Compound & Symmetry & Case & Functional & Mean atomic volume [Å^3/atom] & measured \\
\hline
Ge2S3 & #148 & [0001] axis strained uniaxially by +1% & rVV10 & 22 & - \\
HgCd2MgSe4 & #121 & under biaxial strain of -2.4% in the (001) plane & GGA-PBEsol & 27 & - \\
GaCuI4 & #82 & P = 0.5 GPa & PBEsol+D3(BJ) & 31 & GaCuI4 (I-4) at ambient pressure: volume 35.91 Å³/atom (diffraction) \\
ZnAg2SiTe4 & #121 & - & HSE & 30 & - \\